DFT results

As measured, RbVF3 (Pm-3m) has a volume of 14.63 Å³/atom (diffraction). With r2SCAN+U, we obtain for RbVF$_3$ (space group P6$_3$/mmc, #194) a V/N of 16.5 Å^3/atom.
With AFQMC on cohesion (against r2SCAN), we obtain for rock-salt PbTe a ΔE$_{coh}$ (AFQMC − DFT) of 0.21 eV per atom.
Calculations on La$_4$Pt$_3$As$_2$Te$_2$ (space group Imm2, #44) with DFT (PBE) yield a V/N of 25.7 Å^3/atom.
Calculations on Th$_3$SiN (space group Pnma, #62) with r2SCAN meta-GGA yield a V/N of 23.6 Å^3/atom.
Experimentally, FeAl2O4 (hercynite, Fd-3m) has a formation enthalpy of -1950.5 kJ/mol (298 K). With r2SCAN meta-GGA, we obtain for FeAl$_2$O$_4$ (space group I4$_1$/amd, #141) a ΔE$_f$ of -2.72 eV per atom.
Calculations on Mg3Sn (space group Pm-3m) with r2SCAN meta-GGA (remark: metallic, and in good metals electrons carry most of the heat) yield a Debye sound velocity of 3.11 km/s, a fastest elastic wave speed in any crystal direction of 5.12 km/s, a lowest elastic wave velocity along any direction of 2.63 km/s, a characteristic acoustic impedance of the polycrystalline material of 17.6 MRayl and a minimum lattice thermal conductivity at 300 K (Cahill model) of 0.69 W/m-K.
Calculations on LaB$_3$O$_6$ (space group P6$_3$, #173) with r2SCAN meta-GGA yield a K$_0$ of 144 GPa.
Calculations on RbAuF$_4$ (space group I4/mcm, #140) with r2SCAN meta-GGA yield a calculated bandgap of 3.00 eV.
Calculations on CaZrS$_3$ (space group R3c, #161) with HSE06 hybrid DFT yield a calculated smallest direct gap of 2.44 eV.
Calculations on GdPd$_3$S$_4$ (space group Pm$\bar{3}$n, #223) with r2SCAN meta-GGA yield a density ρ of 6.72 g/cm³, an energy relative to competing phases of -18 meV/atom, a cohesive energy of 4.57 eV per atom and a DOS at the Fermi level of 0.40 per eV per atom.
Calculations on Tl$_2$SnF$_6$ (space group P$\bar{3}$m1, #164) with r2SCAN+rVV10 yield a V/N of 16.3 Å^3/atom.
With r2SCAN+rVV10, we obtain for BaCu$_2$P$_4$ (space group Fddd, #70) a density ρ of 4.97 g/cm³, an energy relative to competing phases of -42 meV/atom, a cohesive energy of 4.12 eV per atom and a DOS at the Fermi level of 0.11 per eV per atom.
Calculations on Cm2Ti2O5S2 (space group I4/mmm) with r2SCAN+rVV10 yield a ΔE$_f$ of -3.15 eV per atom.
Calculations on cubic SrTcO$_3$ with r2SCAN meta-GGA yield a V/N of 12.4 Å^3/atom.
With r2SCAN meta-GGA, we obtain for Ti$_5$Sn$_3$ (space group P6$_3$/mcm, #193) a calculated bandgap of 0.00 eV.
Calculations on SrGa$_3$Te$_4$ (space group P$\bar{3}$m1, #164) with r2SCAN+rVV10 yield a V/N of 34.1 Å^3/atom.